First-principles data

Crystal	Space group	System	Method	Remark	Result	experiment
CrRb₂Si₃O₉	#1	-	r2SCAN	-	calculated gap between occupied and unoccupied bands at the sampled k-points (may overestimate the band gap, reported as 0 below 0.1 eV) 0.54 eV	-
Ge₅SiN₈	#6	-	revPBE	-	calculated VBM–CBM gap 2.11 eV	-
AlB₃N₄	#12	-	rVV10	-	atomic volume 9.3 Å^3/atom	-
AuSbS₂	#99	-1.2% uniaxial deformation along [110]	PBE+D3(BJ)	-	atomic volume 21.4 Å^3/atom	-
NbRu₄CrN₆	#164	-	HSEsol	-	calculated VBM–CBM gap 0.00 eV	-
VLiCs₂S₄	#70	ε = +2.4% along [010], all other strain components zero	LDA	-	mh* (harmonic average over directions) 1.938 m0; energy relative to the unstrained structure 1.369 meV atom⁻¹; uniaxial stress σ (positive in tension) 0.646 GPa	-
RuTiSr₂O₆	#87	+2.4% equibiaxial strain in (001), other strain components zero	LDA	-	DOS near EF (about ±0.2 eV) 0.365 states/eV per atom; spin polarisation in the vicinity of the Fermi level -35.31 %; maximum spin magnetic moment on a single atom 1.209 Bohr magnetons	-
Fe₃TeO₆	#146	-	PBEsol	-	atomic volume 10.8 Å^3/atom	-
MgGe₂SnO₅	#156	-	r²SCAN+rVV10	-	E_f -1.48 eV/atom	-
Ni₂Pt₂SiGe₃	#6	-	PBE	-	E_f -0.40 eV/atom	-
MoSTe	-	sheet	r2SCAN	doubtful	IP 4.53 eV	-
Sc3AlN4	I4/mmm	-0.5% biaxial strain in the (001) plane	PBEsol	-	energy relative to the unstrained structure 0.820 meV atom⁻¹; average in-plane normal stress (+ tensile, − compressive) -2.287 GPa	-
Ge2S3Se	P3m1	-	r2SCAN	-	DOS near EF (about ±0.2 eV) 0.105 states/eV per atom	-
WSnLi₂O₆	#146	-	LDA	doubtful: it includes the strain energy of another functional's geometry	E_f -2.35 eV/atom	-
vanadium(IV) telluride	-	free-standing 2D crystal	LDA	-	net magnetic moment μ 0.27 μB per atom	-
GaIn₃Se₃S	#156	under an applied pressure of 2 GPa	r²SCAN+rVV10	-	lowest zone-center optical phonon frequency (negative if imaginary) 26.13 cm^-1	-
Hf2SSe3	P-3m1	P-3m1 order with 25% unlike pairs	HSE06@PBE	-	calculated VBM–CBM gap 1.02 eV	Hf2SSe3 (alloy, P-3m1): band gap 1.35 eV (300 K, optical absorption edge)
Zn₄SSeTe₂	#160	-	PET-OMAD-S (machine-learned potential)	-	E_f -0.53 eV/atom	-
VTaO₅	#12	(001)-plane biaxial strain: +1%	PBE	-	energy relative to the unstrained structure 1.593 meV atom⁻¹; average in-plane normal stress (+ tensile, − compressive) 1.703 GPa	-
silicon dioxide	#70	ε = +3.6% along [001], all other strain components zero	SevenNet-l3i5 (machine-learned potential)	-	energy relative to the unstrained structure 9.711 meV atom⁻¹; uniaxial stress σ (positive in tension) 6.200 GPa	-
HfZnO₃	#161	-	PBEsol	-	elastic modulus C13 129.3 GPa; elastic modulus C33 258.9 GPa; elastic modulus C44 80.12 GPa; VRH Poisson's ratio 0.316; speed of sound (longitudinal, polycrystalline) 5.891 km/s; aggregate shear-wave velocity VS 3.056 km/s	-
MnCdSe₂	#164	-	r2SCAN	not the ground state	atomic volume 21.8 Å^3/atom	-
ZnCd₂Pt	#123	-	optB88-vdW	-	E_f -0.12 eV/atom	-
CeIr5	P6/mmm	-	r2SCAN	-	atomic volume 17.3 Å^3/atom	volume 17.43 Å³/atom (diffraction)
Cu2WS2Se2	P2	+4.5% uniaxial strain along [010], other dimensions held	GLLB-SC	-	calculated lowest direct band-gap energy E_dir 2.208 eV	-
lead diiodide	-	free-standing 2D crystal	PW91	-	calculated lowest direct band-gap energy E_dir 2.850 eV	-
Bi₅AsSe₄Te₅	#156	-	r²SCAN+D3(BJ)	doubtful: the gap is so narrow that the bands may be inverted	mh* (harmonic average over directions) 0.266 m0	-
RuNi	#166	(0001)-plane biaxial strain: +3.6%	PBEsol	-	atomic volume 12.7 Å^3/atom	-
Ga₃InAs₃Sb	#8	+1.5% uniaxial deformation along [001]	LDA	-	energy relative to the unstrained structure 1.637 meV atom⁻¹; uniaxial stress σ (positive in tension) 1.384 GPa	-
lithium zinc nitride	#215	-	PBE	-	mh* (harmonic average over directions) 0.361 m0; VRH shear modulus G 65.45 GPa; aggregate Young's modulus Y (VRH) 161.3 GPa; highest Gamma-point phonon wavenumber of the calculated cell 515.4 cm^-1; energy relative to the F4̄3m ordering 66.81 meV atom⁻¹; VRH Poisson's ratio 0.232	-
rock-salt CdS	Fm-3m	-	LDA	doubtful: it includes the strain energy of another functional's geometry	E − EWZ 72.48 meV atom⁻¹	-
CuNi	#12	-2.4% uniaxial deformation along [010]	CHGNet 0.3.0 (machine-learned potential)	-	energy relative to the unstrained structure 3.368 meV atom⁻¹; uniaxial stress σ (positive in tension) -4.032 GPa	-